Simulation summary

At the r2SCAN level, Li2Ba2AsBi (Amm2, no. 38) shows a V/N of 30.4 Å^3/atom.
At the r2SCAN+rVV10 level, HfMoS2Te2 (P-6m2, no. 187) shows a V/N of 23.8 Å^3/atom.
At the r2SCAN level, intermetallic VNb5Sn2 (P-4m2, no. 115) (+1.6% biaxial strain in the (100) plane) shows a V/N of 18.4 Å^3/atom.
At the PET-OMAD-S (machine-learned potential) level, BaYLiTe3 (Cmcm) shows a V/N of 31.0 Å^3/atom.
According to rev-vdW-DF2, GeCl3 (R-3, no. 148) has a V/N of 30.3 Å^3/atom.
At the r2SCAN level, cubic perovskite BaNbO3 (Pm-3m) shows a V/N of 13.8 Å^3/atom. Experimentally, it has a volume of 13.18 Å³/atom (diffraction).
According to mBEEF, VIn4 (Im-3m) has a V/N of 25.2 Å^3/atom.
According to MACE-MPA-0 (machine-learned potential), intermetallic FeCo3Pt2Ni2 (P-4m2, no. 115) (at 4 GPa) has a V/N of 12.3 Å^3/atom.
At the SevenNet-l3i5 (machine-learned potential) level, HfZr (P-6m2) (+2% biaxial strain in the (0001) plane) shows a V/N of 23.4 Å^3/atom.
According to LDA, intermetallic HfPd2Co (P4/mmm, no. 123) has a V/N of 14.1 Å^3/atom.
According to rVV10, C4Cl4S3 (P-1) has a V/N of 20.3 Å^3/atom. As measured, it has a volume of 21.18 Å³/atom (180 K, diffraction).
According to PBEsol, intermetallic Ni2Cu4Al9 (P-3m1, no. 164) (at 15 GPa) has a V/N of 12.9 Å^3/atom.